Computed values

V6Ga2C in I4/mmm, #139, (101) surface, 8.8 Å film / PBEsol / electronic density of states near the Fermi level (within about 0.2 eV): 0.843 states/eV per atom
UAuCu4 in F-43m, #216, neutral Au-on-U antisite, 24-atom cell, from the pure elements / PET-OMat-S (machine-learned potential) (remark: not the ground state) / ΔEf: 0.41 eV
Co3PtNi2 in P3m1, #156, (11-20) surface, 6.4 Å film / HSE06 (remark: doubtful: the run may have ended in a false, metastable or unconverged electronic or spin state) / electronic density of states near the Fermi level (within about 0.2 eV): 0.177 states/eV per atom / spin polarization near EF: 27.20 %
Mg4Ni2PdCu in C2/m / r2SCAN / volume: 14.6 Å3/atom
YCu2BiO2Se2 in P4mm, #99, Br-for-Se substitution (site 1 of 2), 1 in 8 / r2SCAN (remark: doubtful: the cell, or its vacuum, may be too small for this result) / substitution energy E_sub: 0.83 eV
GdRu4Sn6 in I-42m, #121 / PBEsol / E_f: -0.35 eV per atom
In2S3 in Pbam, #55 / HSE06+D3(BJ) / calculated largest spacing between adjacent energy levels near the Fermi level: 2.132 eV / calculated energy separation between the highest filled and lowest empty states: 2.132 eV; vs experiment: In2S3 (I41/amd): band gap = 2.12 eV (powder, optical characterisation)
RhNi3 in Pm-3m, #221, (111) surface, 8.2 Å film / PBEsol / E_vac − EF: 5.22 eV